orthorhombic Tl<sub>3</sub>TaO<sub>4</sub> [Imm2] / r²SCANh / theoretical band gap 3.43 eV
Sr7W4O19 [C2/m] / r²SCAN+rVV10 / theoretical band gap 3.22 eV
K2MgO2 [Ibam] / r2SCAN / theoretical band gap 3.40 eV
Bi2GeO5 [Pnma] / G0W0 with spin-orbit coupling / theoretical band gap 3.13 eV; vs experiment: Bi2GeO5 (orthorhombic, Cmc21): optical gap 3.35 eV (powder, nanostructure, from absorption edge near 370 nm, nanosheet microflowers, UV-vis diffuse reflectance)
ZrCuSiAs-type LaZnAsO / r²SCANh / theoretical band gap 1.41 eV; vs experiment: band gap 1.5 eV (tetragonal ZrCuSiAs-type, quoted from earlier work)
monoclinic KSc<sub>5</sub>Se<sub>8</sub> [C2/m] / DD-r²SCANH with spin-orbit coupling / theoretical band gap 2.05 eV
4H-SnS2 [P63mc] / HSE06+D3 / theoretical band gap 2.00 eV; vs experiment: band gap 2.22 eV (4-layer polytype, optical absorption)
yavapaiite-type SrGe(PO<sub>4</sub>)<sub>2</sub> [C2/m] / HSE06 / theoretical band gap 6.46 eV